First-principles data

Compound & Space group & System & Method & Remark & Result & experiment \\
\hline
Ba2CdO3 & P-3m1 & - & optB88-vdW & without LO-TO splitting & top zone-centre optical mode 411 1/cm & - \\
In2MgN4Zr & I-42m, #121 & - & DFT (r2SCAN) & - & wavenumber of the lowest-lying optical phonon at the Brillouin zone centre (negative if imaginary) 133.8 1/cm; ε_∞ (isotropic average) 6.098; zero-frequency electronic refractive index (directional average) 2.469; birefringence (n_e − n_o) 0.033 & - \\
TiSiO4 & Cmmm & - & HISS & - & calculated band gap E_g 3.47 eV & - \\
ordered Si0.5Ge2.5P4 & Cc, #9 & - & PET-MAD-S 1.6 (machine-learned potential) & - & bulk modulus B_0 51 GPa & - \\
Ge2S2Se4Te & C2, #5 & ε_[010] = -1%, uniaxial & LAK & doubtful: the gap is so narrow that the bands may be crossed or inverted & calculated min. direct gap 0.844 eV & - \\
Ca2ScNbO6 & Fm-3m & - & DFT (r2SCAN) & - & highest Γ-point phonon frequency of the simulation cell 902.8 1/cm & - \\
I4K2Pb & C2/m, #12 & lattice parameters set to Rb2PbI4 values & DFT (r2SCAN) & - & wavenumber of the lowest-lying optical phonon at the Brillouin zone centre (negative if imaginary) 32.19 1/cm & - \\
GaIn2N5Sc2 & R3m, #160 & - & hybrid DFT (HSE06) & - & calculated min. direct gap 2.946 eV & - \\
IrY & P63/mmc, #194 & lattice parameters set to LaIr values & hybrid DFT (HSE06) & - & calculated band gap E_g 0.00 eV & - \\
TiWPt6 & P-6m2 & - & hybrid DFT (HSE06) & - & wavenumber of the lowest-lying optical phonon at the Brillouin zone centre (negative if imaginary) 68.34 1/cm & - \\
Br3CsMg & P63/mmc, #194 & - & HSE06+BSE & - & refractive index n at 589 nm with electron-hole interaction 1.921 & - \\
LaAuO & P4/nmm & - & hybrid DFT (HSE06) & - & bulk modulus B_0 75 GPa & - \\
RhSn & P63/mmc, #194 & - & DFT (LDA) & - & wavenumber of the lowest-lying optical phonon at the Brillouin zone centre (negative if imaginary) 148.2 1/cm & - \\
HfSnO4 & I41/amd & - & MACE-MPA-0 (machine-learned potential) & - & heat of formation -2.50 eV atom⁻¹ & - \\
TeZr & I41md, #109 & - & hybrid DFT (HSE06) & - & atomic volume 23.8 A^3/atom & TeZr (P-6m2): volume = 23.68 Å³/atom (diffraction) \\
ordered Hf0.75Ti0.25P & P3m1, #156 & under 7.5 GPa & hybrid DFT (HSE06) & - & density of states N(E) averaged over approximately E_F ± 0.2 eV 0.194 states/eV per atom & - \\
TaAu3 & P4/mmm & - & PBEsol+SOC & - & calculated band gap E_g 0.00 eV & - \\
Cr3Ta4 & P6/mmm, #191 & ε_[0001] = +3.6%, uniaxial & hybrid DFT (HSE06) & - & atomic volume 15.5 A^3/atom & - \\
Cl2SSr2 & R-3m, #166 & - & rev-vdW-DF2 & without LO-TO splitting & top zone-centre optical mode 235 1/cm & - \\
Mg2AgAl & P63/mmc & on the lattice of Mg2PdAl & DFT-PBEsol & - & calculated band gap E_g 0.00 eV & - \\
MgRb2Se4Zn2 & C2/m, #12 & - & RS-DDH & - & calculated band gap E_g 3.44 eV & - \\
BaGe4LaNi2Ru2 & C222, #21 & - & DFT-PBEsol & - & Debye temperature from elastic constants 322.7 K & - \\
PbSeSnTe & Pmn21, #31 & - & rVV10 & - & wavenumber of the lowest-lying optical phonon at the Brillouin zone centre (negative if imaginary) 15.16 1/cm & - \\
Ag2SrSnCl6 & R3 & - & WC & - & calculated min. direct gap 2.879 eV & - \\